When Zn3Te2I2 (space group Pmc2_1) is calculated with r2SCAN+D4, averaged at 300 K, the ⟨m_h*⟩ is 0.57 m_e.
We ran r2SCAN on Er2MgZr (space group Fm-3m) and found that its density ρ is 7.00 g/cc, its ΔE vs. competing phases is 158 meV per atom and its density of states at the Fermi level is 0.89 per eV per atom.
When B2S3 (space group P63/m) is calculated with r2SCAN+rVV10, the calculated Kane energy E_P of the lowest direct interband transition is 1.34 eV.
We ran r2SCAN on ilmenite-type calcium stannate and found that its calculated energy gap is 3.78 eV. In experiments on it, the band gap is 4.4 eV (powder, optical absorption).
When AgNbSeS (space group R-3m) is calculated with r2SCAN+rVV10, the heat of formation is -0.78 eV atom⁻¹.
We ran r2SCAN+rVV10 on Be2AlF7 (space group R-3) and found that its heat of formation is -3.66 eV atom⁻¹.
We ran r2SCAN on AgTeS (space group Pmn2_1) and found that its volume per atom is 24.5 Å^3/atom.
When Pr2Sc2As2O3 (space group I4/mmm) is calculated with r2SCAN (remark: 4f moments left out), the net magnetization is 0.00 μB/atom.
We ran r2SCAN on Na2SiP2 (space group Ibam) and found that its net magnetization is 0.00 μB/atom.
When K3SbS4 (space group I-43m) is calculated with r2SCAN, the calculated Kane energy E_P of the lowest direct interband transition is 0.00 eV.
When sodium tetrafluoroborate (space group P6_222) is calculated with r2SCAN+rVV10, the heat of formation is -3.19 eV atom⁻¹. As measured, NaBF4 (Cmcm) has a formation enthalpy of -1774 kJ/mol (single crystal, 298 K).
We ran r2SCAN on Zr3Nb2Ge3B (space group P6_3/mcm) and found that its fully quasi-harmonic mean linear thermal expansivity at T = 300 K computed with r2SCAN is 7.3 ppm/°C and its degree of cancellation of the positive thermal expansivity contribution by negative-γ phonon modes at T = 300 K (r2SCAN meta-GGA) is 0.0 %.
When LiNi2FeO4 (space group I4/mmm) is calculated with r2SCANh, the calculated energy gap is 2.92 eV.
We ran PBEsol on ScPtZn (space group Cmcm) and found that its electron-phonon resistivity ρ_e-ph at 300 K in the lowest-resistivity direction (SOC included) is 11.57 μΩ cm, its anisotropy of the resistivity tensor (largest/smallest eigenvalue) with spin-orbit effects is 2.39, its ρ_ph(77 K) from Ziman's formula (SOC included) is 2.93 μΩ cm, its temperature coefficient of the phonon-limited resistivity at 300 K with spin-orbit coupling is 0.359 % per K, its Drude momentum relaxation time at T = 300 K including spin–orbit interaction is 14.2 fs and its plasma frequency (PBEsol+SOC) is 4.47 eV.
We ran HSE06 on scandium oxyiodide (space group C2/m) and found that its calculated energy gap is 3.08 eV.
We ran r2SCAN+rVV10 on RbPd2As2 (space group C2/m) and found that its calculated energy gap is 0.00 eV.
We ran r2SCAN on NaCuCl2 (space group R-3m) and found that its heat of formation is -1.27 eV atom⁻¹.
We ran r2SCAN+rVV10 on RbHgCl2 (space group Cmmm) and found that its heat of formation is -1.31 eV atom⁻¹.
When NaCaSb (space group P4/nmm) is calculated with r2SCAN+rVV10, the heat of formation is -0.82 eV atom⁻¹.
We ran r2SCAN on rock-salt lanthanum phosphide (temperature: 300, doping: 20) and found that its electron m*_cond at n = 10²⁰ cm⁻³ and 300 K is 0.20 m_e, its complexity factor N_v*K* at an electron doping level of 10²⁰ cm⁻³ and T = 300 K is 4.0, its (S²σ)_max for electron doping along the highest-PF axis (CRTA, τ = 10 fs, T = 300 K) is 7.8 μW/(cm K²), its hole conductivity effective mass m*_c (p = 10²⁰ cm⁻³, T = 300 K) is 0.47 m_e, its p-type Fermi surface complexity factor N_v*K* at 10²⁰ cm⁻³ and 300 K is 3.3 and its (S²σ)_max for hole doping along the highest-PF axis (CRTA, τ = 10 fs, T = 300 K) is 12.3 μW/(cm K²).
When LiPb2NdS4 (space group Cmmm) is calculated with r2SCAN+rVV10, the frequency of the lowest-lying optical mode is -69 cm⁻¹.
When zinc phosphorus triselenide (space group R-3) is calculated with a calculation of effective masses (r2SCAN on HSE06+D3's structure, without spin-orbit coupling), the ⟨m_h*⟩ is 0.70 m_e, the m*_DOS,e is 0.26 m_e, the electron effective mass in the lightest direction is 0.16 m_e, the m*_e along the heaviest axis is 0.80 m_e, the energy of the next band above the CBM at the same k-point, relative to the CBM is 0.82 eV and the hole density-of-states effective mass is 3.29 m_e.
We ran HSE06 on Li2Ti6O13 (space group C2/m) and found that its volume per atom is 12.3 Å^3/atom. In the lab, it shows a volume of 12.32 Å³/atom (diffraction).
We ran PBEsol on K3Ni2P2 (space group C2/m) and found that its minimum directional plasma frequency is 0.41 eV, its plasma frequency maximized over polarization directions is 2.77 eV, its square root of the Fermi-surface average of v_F² is 2.31 10⁵ m/s, its ρλ is 42.4 10⁻¹⁶ Ω m², its resistivity–mean free path product along the most favorable axis is 17.4 10⁻¹⁶ Ω m² and its resistivity–mean free path product along the least favorable axis is 462.6 10⁻¹⁶ Ω m².
When LiNi2CrO4 (space group Cmmm) is calculated with r2SCAN+U, the largest site-resolved magnetic moment is 2.44 μ_B, the magnetisation μ_0M is 0.00 T and the ferromagnetic stabilization energy relative to the lowest competing magnetic order is -87 meV per magnetic atom.
When Tl2Pd5Se6 (space group P-3m1) is calculated with r2SCAN, the heat of formation is -0.40 eV atom⁻¹.
When OsO2Cl (space group P4/mmm) is calculated with r2SCAN, the volume per atom is 17.0 Å^3/atom.
We ran r2SCAN on HfNbMo4 (space group F-43m) and found that its density ρ is 10.35 g/cc, its ΔE vs. competing phases is 83 meV per atom, its atomization energy per atom is 5.94 eV atom⁻¹ and its density of states at the Fermi level is 0.56 per eV per atom.
We ran r2SCAN on Sr3Al2N4 (space group Pnna) and found that its calculated Kane energy E_P of the lowest direct interband transition is 0.00 eV.
When ZnC5 (space group P-3m1) is calculated with r2SCAN+rVV10, the net magnetization is 0.00 μB/atom.
When A15 Mo3Ga (space group Pm-3n) is calculated with r2SCAN, the net magnetization is 0.00 μB/atom.
When Rb2PtBr4 (space group P4/mmm) is calculated with r2SCAN, the Br EFG V_zz is 40.65 10²¹ V/m², the η_Q(Br) is 0.14, the ⁷⁹Br NQR frequency is 152.2 MHz and the ⁷⁹Br NQCC is 303.4 MHz.